Calculated properties

MACE-MPA-0 (machine-learned potential) gives orthorhombic Zr$_2$ScRh$_3$ (Immm, no. 71) an average volume per atom of 18.0 Å³/atom. r2SCAN predicts that Y4Pt4Ga (C2/m) has an average volume per atom of 21.6 Å³/atom. HISS gives cubic VCu$_7$ (Fm$\bar{3}$m, no. 225) an average volume per atom of 12.7 Å³/atom. r2SCAN gives orthorhombic LaFeO$_3$ (Imma, no. 74) (+0.8% equibiaxial strain in (001)) an average volume per atom of 12.4 Å³/atom. Measurements on unstrained LaFeO3 (Pnma) find a volume of 12.11 Å³/atom (diffraction).